{"formula": "orthorhombic PbHfO3", "sg": "Pbam", "xc": "PBE+D3", "electronic permittivity": 6.08}
{"formula": "apatite Ca5(PO4)3F", "xc": "B3LYP", "theoretical least direct gap [eV]": 7.68}
{"formula": "X2 phase Y2SiO5", "xc": "HSE06+D3", "theoretical least direct gap [eV]": 6.65, "experiment": "optical gap 6.69 eV (8 K)"}
{"formula": "corundum-type V2O3", "xc": "HSE06", "Debye temperature [K]": 685, "experiment": "Debye temperature 625.2 K (α-Al2O3 type (trigonal), single crystal, 298 K, from elastic constants, from Hill average moduli, ultrasonic pulse)"}
{"formula": "stibiocolumbite (NbSbO4)", "xc": "r²SCANh", "volume [Å³ per atom]": 13.5, "experiment": "volume 13.47 Å³/atom (diffraction)"}
{"formula": "rock-salt ScN", "sg": "Fm-3m", "xc": "BLYP", "theoretical band gap [eV]": 0.14, "experiment": "band gap 0.9 eV"}
{"formula": "wolframite-type MgWO4", "sg": "P2/c", "xc": "revTPSS", "formation energy [eV per atom]": -2.41, "experiment": "formation enthalpy -345.2 kcal/mol (298 K)"}
{"formula": "EuO", "sg": "Fm-3m", "xc": "vdW-DF-cx", "elastic constant C33 [GPa]": 239, "elastic constant C44 [GPa]": 56.2, "elastic constant C66 [GPa]": 56.2, "experiment": "C44 54 GPa (ultrasonic velocity)"}